DFT results

Formula	Space group	Case	Method	Remark	Result	expt.
cubic Ga1 O4 V2	Fd-3m, no. 227	-	AM05	-	DOS near EF (about ±0.4 eV) 0.652 states/eV per atom	-
orthorhombic Cu1 In5 S4 Se4	Cmm2, no. 35	-	DFT-PBE	-	E_form -0.51 eV/atom	-
cubic Al1 Hg1 In1	F-43m, no. 216	-	SCAN	-	DOS near EF (about ±0.2 eV) 0.281 states/eV per atom; Fermi velocity averaged over the Fermi surface 12.18 10⁵ m/s	-
rhombohedral Al1 As1 Ga1 P1	R3m, no. 160	(11-20) biaxial strain, ε = +1%	GW (G0W0@PBE)	-	computed minimum vertical band gap 2.113 eV	-
SnGeSe2	Cmc21	-	rev-vdW-DF2	doubtful: the gap is so narrow that the bands may be inverted	conduction-band effective mass 0.22 m0	-
ScBi2FeO6	R3	-1.5% uniaxial strain along [0001]	DFT-PBEsol	not the ground state	a-axis lattice constant 5.656 Å; cell length c 13.86 Å; calculated density 7.978 g/cm^3; mean nearest-neighbor separation 2.057 Å; shortest center-to-vertex distance in the Fe coordination polyhedron 1.953 Å; longest center-to-vertex distance in the Fe coordination polyhedron 2.132 Å	-
hexagonal Hf1 Ir1 Si1	P-62m, no. 189	-	PET-OMat-S (machine-learned potential)	-	average volume per atom 15.8 Å³/atom	-
tetragonal Al2 La1 O6 Y1	I-42m, no. 121	-	PBE0	-	computed band-gap energy 5.95 eV	-
rhombohedral Na1 Se2 Yb1	R-3m, no. 166	-3% uniaxial deformation along [1-100]	DFT-PBE	doubtful; 4f levels left out	computed band-gap energy 1.74 eV	unstrained Na1 Se2 Yb1 (R-3m): band gap 1.9 eV (optical absorption)
SiGe3	P-4m2	-3% biaxial strain in the (001) plane, other dimensions held	DFT-PBEsol	doubtful: the gap is so narrow that the bands may be crossed or inverted	computed band-gap energy 0.14 eV	-
PbSiCSn	Pmm2	+2% uniaxial strain along [010]	rev-vdW-DF2	-	longest center-to-vertex distance in the Si coordination polyhedron 1.837 Å; average lateral strain -0.321 %	-
tetragonal Co2 Ni1 Si6	I4/mmm, no. 139	-2% uniaxial deformation along [100]	DFT-PBE	-	cell length c 16.35 Å; calculated density 4.956 g/cm^3; mean nearest-neighbor separation 2.304 Å; shortest center-to-vertex distance in the Si coordination polyhedron 2.289 Å; longest center-to-vertex distance in the Si coordination polyhedron 2.348 Å; average lateral strain 0.660 %	-
monoclinic N3 Sc2 Y1	C2/m, no. 12	+0.75% uniaxial deformation along [010]	DFT (LDA)	-	average volume per atom 12.0 Å³/atom	-
hexagonal manganese diboride (MnB2)	P6/mmm, no. 191	shear strain of +2.25% between the [11-20] and [0001] directions	DFT (LDA)	not the ground state	DOS near EF (about ±0.2 eV) 0.339 states/eV per atom; Fermi velocity averaged over the Fermi surface 4.625 10⁵ m/s; electron spin polarization in an energy window around EF -0.61 %; maximum site-projected spin moment 1.682 μB	unstrained MnB2 (P6/mmm): ordered moment 2.6 μB (powder, for Mn, neutron diffraction)
monoclinic Al5 Co1 Cu1 Ir1 Pt2	Pm, no. 6	-	SevenNet-0 (machine-learned potential)	-	average volume per atom 13.7 Å³/atom	-
ThGeO4	I41/a	-	DFT-PBEsol	-	average volume per atom 12.6 Å³/atom	ThGeO4 (I41/amd): volume 14.24 Å³/atom (diffraction)
hexagonal Ga1 Ti2	P63/mmc, no. 194	-	DFT (LDA)	-	lowest optical-branch frequency at the BZ center (negative for an imaginary mode) 108.9 cm-1	-
ZnMgFeH6	F-43m	-	MACE-MPA-0+D3(BJ) (machine-learned potential)	-	E_form -0.24 eV/atom	-
hexagonal Y166 (YMn6Sn6)	P6/mmm, no. 191	+2.4% uniaxial deformation along [0001]	DFT-PBE	-	average lateral strain -0.331 %	-
Ta4Co7Ge6	Im-3m	-	MACE-MPA-0 (machine-learned potential)	-	K0 200 GPa	-
monoclinic Ge1 Ni4 Si3	Pm, no. 6	at 8 GPa	PET-OMat-S (machine-learned potential)	-	average volume per atom 11.9 Å³/atom	-
orthorhombic titanium orthosilicate (TiSiO4)	Cmmm, no. 65	+2% uniaxial deformation along [001], cell otherwise fixed	DFT (LDA)	-	computed band-gap energy 0.96 eV	-
hexagonal magnesium selenide (MgSe)	P63mc, no. 186	-	DFT (LDA)	-	conduction-band effective mass 0.18 m0	-
In4AsSb3	Cm	at 0.5 GPa	DFT-r2SCAN	-	average volume per atom 33.1 Å³/atom	-
wurtzite magnesia	-	(11-20) biaxial strain, ε = -3%	DFT-HSE06	-	computed band-gap energy 5.08 eV	unstrained MgO (phase not stated): band gap 7.8 eV (bulk value, approximate)
CaSrTi2O6	Amm2	-	mBJ	-	conduction-band effective mass 0.85 m0	-
tetragonal PTO	-	-	DFT-HSE06	-	computed minimum vertical band gap 3.537 eV	-
cubic calcium selenide (CaSe)	Fm-3m, no. 225	-	DFT (LDA)	-	calculated density 4.047 g/cm^3; mean nearest-neighbor separation 2.901 Å; a-axis lattice constant 5.803 Å; mean distance d_avg of the 6 nearest atoms from the Se site 2.901 Å	density 3.8 g/cm³, a = 5.91 Å (host lattice for dilute Eu2+ doping)
rhombohedral scandium aluminate (ScAlO3)	R32, no. 155	+1.2% uniaxial deformation along [0001]	rigid-ion Morse (force field)	-	E_strained − E_unstrained 1.321 meV/atom; σ_uniaxial (tensile > 0) 3.503 GPa	-
orthorhombic Al1 B7 P8	Imm2, no. 44	-	SevenNet-l3i5 (machine-learned potential)	doubtful: it includes the strain energy of another functional's geometry	E_form 0.15 eV/atom	-
MgH2	Pa-3	-	DFT-PBEsol	-	computed minimum vertical band gap 3.264 eV	-
tetragonal O2 Pd1 Sr1	P4/mmm, no. 123	(100) biaxial strain, ε = -1%	PET-MAD-S 1.6 (machine-learned potential)	-	average volume per atom 13.9 Å³/atom	-